DFT results

At the LDA (VWN) level, WTaSe<sub>3</sub>Te [P3m1] (uniaxial strain ∥ [11-20]: -2.4%) shows a D(E) averaged from about 0.2 eV below to about 0.2 eV above E<sub>F</sub> of 0.692 states/eV per atom.
According to GGA-PBE, the tungsten molybdenum oxide W<sub>3</sub>MoO<sub>12</sub> [P4] (uniaxial strain ∥ [001]: -3%) has a volume of 13.9 Å3/atom.
According to HSE, an isolated sheet of In<sub>3</sub>GaSe<sub>3</sub>S (-1.5% in-plane biaxial strain) has a theoretical band gap of 2.51 eV.
When AgF (Fm-3m) is measured, the volume is 14.89 Å³/atom (diffraction). According to LDA, rock-salt silver(I) fluoride has a volume of 13.7 Å3/atom.
According to MACE-MPA-0 (machine-learned potential), the zirconium niobium oxide ZrNb<sub>3</sub>O<sub>8</sub> [Cmmm] has a volume of 12.5 Å3/atom.
At the GW (G0W0@PBE) level, aluminum monoselenide (AlSe) [C2/m] shows a theoretical smallest direct gap of 3.185 eV.
According to HSE06@PBE, InAl<sub>2</sub>As<sub>2</sub>Sb [Imm2] has a theoretical smallest direct gap of 1.314 eV.
At the GGA-PBE level, BC<sub>2</sub>N [P222<sub>1</sub>] (pressure: 4 GPa) shows a static ε<sub>r</sub> of 6.7.